{"compound": "Cr₄ZrN₅", "space_group": "I4/mmm", "method": "PBE", "magnetic moment [μB per atom]": 1.0}
{"compound": "vanadium(IV) sulfide", "system": "2D sheet, on the lattice of TaS2", "method": "PBEsol", "magnetic moment [μB per atom]": 0.3}
{"compound": "Ni₂Fe₃", "space_group": "C2/m", "system": "-2.4% biaxial strain in the (100) plane", "method": "PBEsol", "magnetic moment [μB per atom]": 1.7, "experimental value": "unstrained Fe0.6Ni0.4 (alloy, Fm-3m): saturation moment per atom 1.78 μB (magnetisation)"}
{"compound": "NiAs-type iron monotelluride", "system": "+0.5% uniaxial strain along [0001]", "method": "PBEsol", "magnetic moment [μB per atom]": 0.7}
{"compound": "AlFeLa₂O₆", "space_group": "P4/mmm", "method": "PBE", "magnetic moment [μB per atom]": 0.2}
{"compound": "RuTiBa₂O₆", "space_group": "Pmm2", "method": "PBE", "magnetic moment [μB per atom]": 0.1}
{"compound": "InLi₂Tm", "space_group": "Fm3̄m", "method": "PW91", "magnetic moment [μB per atom]": 0.4}
{"compound": "In₂Fe", "space_group": "Fmmm", "method": "rSCAN", "magnetic moment [μB per atom]": 0.0}
{"compound": "MnCuK₃O₄", "space_group": "Cmcm", "method": "PBE+U", "magnetic moment [μB per atom]": 0.4}
{"compound": "CrTa₄C₅", "space_group": "R3̄m", "method": "PBE", "magnetic moment [μB per atom]": 0.2}
{"compound": "CuDyTl₂Cl₆", "space_group": "Fm3̄m", "system": "on the lattice of Cs2DyCuCl6", "method": "r²SCAN", "magnetic moment [μB per atom]": 0.5}
{"compound": "BaNi2Sb2O8", "space_group": "R3", "method": "PBEsol", "magnetic moment [μB per atom]": 0.0}
{"compound": "CdCo₃N", "space_group": "Pm3̄m", "system": "spins ferromagnetic", "method": "PBE", "magnetic moment [μB per atom]": 0.6}
{"compound": "CaMnAsBi", "space_group": "I4/mmm", "system": "+4.5% biaxial strain in the (001) plane, other dimensions held", "method": "PBEsol", "magnetic moment [μB per atom]": 0.0}
{"compound": "MnSiO₄", "space_group": "Cmmm", "method": "PBE", "magnetic moment [μB per atom]": 0.0}
{"compound": "FeCrO₃", "space_group": "R3̄", "system": "+2.4% uniaxial strain along [0001], other dimensions held", "method": "PBE", "magnetic moment [μB per atom]": 0.4}
{"compound": "NiIBr", "system": "2D sheet, +1% biaxial strain in its plane", "method": "PBEsol", "magnetic moment [μB per atom]": 0.7}
{"compound": "Fe2OSe", "space_group": "R-3m", "method": "PBEsol", "remark": "not the ground state", "magnetic moment [μB per atom]": 1.6}
{"compound": "sodium ferrate(VI)", "space_group": "Cmcm", "system": "-1.6% biaxial strain in the (001) plane", "method": "PBE", "magnetic moment [μB per atom]": 0.3}
{"compound": "VWS₃Se", "space_group": "P3m1", "method": "LDA", "magnetic moment [μB per atom]": 0.0}
{"compound": "LaGdO3", "space_group": "P3m1", "system": "+2% biaxial strain in the (0001) plane, other dimensions held", "method": "PBE", "magnetic moment [μB per atom]": 1.4}
{"compound": "lithium cobalt(II) phosphate", "space_group": "R3̄", "method": "HSE06", "magnetic moment [μB per atom]": 0.4, "experimental value": "LiCoPO4 (olivine, orthorhombic, Pnma): saturation moment per atom 0.5143 μB (along b, pulsed-field magnetization)"}
{"compound": "V₄MnRb₂O₁₃", "space_group": "I4mm", "method": "PBE+U", "magnetic moment [μB per atom]": 0.1}
{"compound": "TiIn", "space_group": "Pm-3m", "system": "on the lattice of HfIn", "method": "r²SCAN", "magnetic moment [μB per atom]": 0.7}